DFT results

compound  space group  case  lab value  theory  remark  result
SnZr4C2Se  P-6m2, #187  -  -  MS1  -  electronic DOS in a window of about ±0.2 eV centered on the Fermi energy 0.353 states/eV per atom
TiMgN2  R-3m, #166  (0001)-plane biaxial strain: +3%, cell clamped out of plane  -  HSE06 hybrid DFT  -  avg. NN distance rNN 2.140 Å; smallest first-neighbour distance of titanium 2.105 Å; maximum distance from Ti to its first-shell neighbors 2.105 Å
SnGe5Se5Te  P3m1  -  -  PET-OMat-S (machine-learned potential)  -  incompressibility 32 GPa
L12 InNi3  -  uniaxial strain ε = -2.4% along [001]  -  r2SCAN meta-GGA  without LO-TO splitting  highest Γ-point phonon frequency 263 cm⁻¹
TlKS  P3m1, #156  -  -  GW (G₀W₀@HSE06)  -  theoretical energy gap 2.78 eV
NiPd4  Immm, #71  -  -  PBEsol+SOC  -  total magnetic moment per atom 0.44 μB/atom
Ga2Cu2STe3  C2, #5  (001) biaxial strain, ε = -1%  -  DFT (PBEsol)  -  volume 24.1 Å³/atom
YNaSSe  R3m, #160  -  -  DFT (PBEsol)  -  incompressibility 45 GPa
NiAs-type BaO  P63/mmc, #194  -  BaO (Fm-3m): highest zone-centre phonon = 146 cm⁻¹ (infrared TO mode)  HSE06 hybrid DFT  without LO-TO splitting  highest Γ-point phonon frequency 437 cm⁻¹
Mg10GdY  C2/m  -  -  HSE06 hybrid DFT  -  heat of formation -0.06 eV per atom
ZnMg2C3N6  C2/m, #12  -  -  MVS  -  harmonic mean of the directional hole effective masses 0.998 mₑ
Al2NiTa  P4/mmm, #123  -  -  r2SCAN meta-GGA  -  electronic DOS in a window of about ±0.2 eV centered on the Fermi energy 0.433 states/eV per atom; mean carrier speed at the Fermi energy 4.486 10⁵ m/s; Drude ħω_p (rms average over x, y and z) 4.745 eV; ωp (basal plane) 4.958 eV; c-axis Drude plasma frequency 4.287 eV; product of resistivity and electron mean free path, averaged over directions 12.27 10⁻¹⁶ Ω m²
Au3Zn2  Immm  -  -  DFT (PBEsol)  -  incompressibility 148 GPa
Hg2Cd2MgTe5  I-4m2, #119  -  -  PET-MAD-S 1.6 (machine-learned potential)  -  softest optical mode frequency at q = 0 (negative if unstable) 17.10 cm⁻¹
Ga6Sr4O12Te  I-43m, #217  lattice parameters set to Sr4Al6O12Te values  -  r2SCAN meta-GGA  -  softest optical mode frequency at q = 0 (negative if unstable) -55.15 cm⁻¹
CdAgKS2  P2/c, #13  -  -  AM05  -  heat of formation -0.61 eV per atom